First-principles data

crystal	symmetry	case	theory	calculated band gap [eV]	experiment
W2IrRh	I4/mmm	(100) surface, 5.8 Å film	HSEsol	0.00	-
Sc4Rh5In	P4/mmm	(110) surface, 9.1 Å film	HISS	0.00	-
RuPt8(110) slab	I4/mmm, no. 139	5.9 Å thick film	HSE06	0.00	-
K4ThO4	C2/m, no. 12	-	HSEsol+SOC	2.49	-
CaAuAs(11-20) slab	P6_3mc, no. 186	4.4 Å thick film	HISS	1.18	-
EuFe2P2	I4/mmm, no. 139	-	PBEsol	0.00	band gap = 0 eV (metallic, no gap)
Ga2TeS	Cm, no. 8	-	B3PW91	1.67	-
Nb2Ir2GaBi	I-42d, no. 122	-	PBEsol	0.41	-
WMo2Co2	I4mm, no. 107	-	HSE12	0.00	-
Ca2Pb (dicalcium plumbide)	Pnma, no. 62	-	HSE06	0.00	band gap = 0.46 eV (temperature dependence of resistivity)
Pd7Ag2	P-31m	-	r2SCAN	0.00	-
Fe2CoPd3	P4/mmm, no. 123	-	PBEsol+DMFT	0.00	-
SrCuS2	Cmcm	(001) surface, 6.8 Å film	HSE06	0.00	-
KMg3CdP3	Pmm2, no. 25	-	HSE06	1.80	-
Hf2S	P-3m1	-	r2SCAN	0.00	-
Y5Ag(110) slab	P4/mmm, no. 123	5.0 Å thick film	HSE06	0.00	-